Ti2V2CN3 (Pm)
functional: HSE06
calculated band gap: 0.0 eV

Na2TiTeO6 (Fm-3m)
functional: DD-r2SCANH
calculated band gap: 4.1 eV

WRu2VC4 (Pmm2)
functional: HSE12s
calculated band gap: 0.0 eV

KNa2AsO4 (I-42m)
functional: DD-RSH-CAM
calculated band gap: 8.2 eV

Ag2LiInBr2Cl4 (P1), fixed Na2LiInBr2Cl4 cell
functional: r2SCAN0
calculated band gap: 4.1 eV

PtPdSi (P4/nmm)
functional: HSE06
calculated band gap: 0.0 eV

chalcopyrite CuGaSe2 (I-42d), +2.25% biaxial strain in the (110) plane, other dimensions held
functional: HSEsol
calculated band gap: 1.2 eV
observed: unstrained CuGaSe2 (chalcopyrite, I-42d): band gap 1.67 eV

sulfur dioxide (Ima2)
functional: ωB97X
calculated band gap: 10.2 eV

rubidium silicide (P-62m)
functional: GW (G0W0@PBEsol)
calculated band gap: 2.4 eV

Zn2STe (R3m)
functional: HSE06
calculated band gap: 1.2 eV
observed: ZnS0.5Te0.5 (alloy): band gap 2.36 eV

niobium arsenide (I41md), +2.4% biaxial (100) strain at constant perpendicular cell length
functional: HISS+SOC
calculated band gap: 0.0 eV
observed: unstrained NbAs (I41md): band gap 0 eV (metallic, no gap)

Zr2RuVN4 (P3m1)
functional: HSE06
calculated band gap: 0.0 eV

Sc4Bi3Te (Cmmm)
functional: r2SCAN+SOC
calculated band gap: 0.0 eV

Mg4TeSe3 (Pm-3m)
functional: PBEsol0
calculated band gap: 2.6 eV

MgBe2ZnS4 (P-42m), +2% biaxial (001) strain at constant perpendicular cell length
functional: WC
calculated band gap: 3.1 eV

SnGe (Pmna), ε_[010] = -1%, uniaxial
functional: HSE06
calculated band gap: 0.0 eV

monoclinic AlNbO4 (C2/m), +3% uniaxial strain along [010], other dimensions held
functional: PBE0+SOC
calculated band gap: 5.8 eV

VNi2Si2 (I4/mmm), on the lattice of TaNi2Si2
functional: PBEsol
calculated band gap: 0.0 eV

Mg2SnSiAs4 (I-4)
functional: CAM-B3LYP
calculated band gap: 4.3 eV

TaNbMo2 (F-43m)
functional: PBEsol
calculated band gap: 0.0 eV

Pt3Al (Fm-3m), fixed Cu3Al cell
functional: HSE06
calculated band gap: 0.0 eV

HfAgGa (P-6m2)
functional: HSE06
calculated band gap: 0.0 eV

Sn2PtS4Se2 (P3m1)
functional: HSEsol
calculated band gap: 0.9 eV

Fe3N (P6322)
functional: HSE12
calculated band gap: 0.0 eV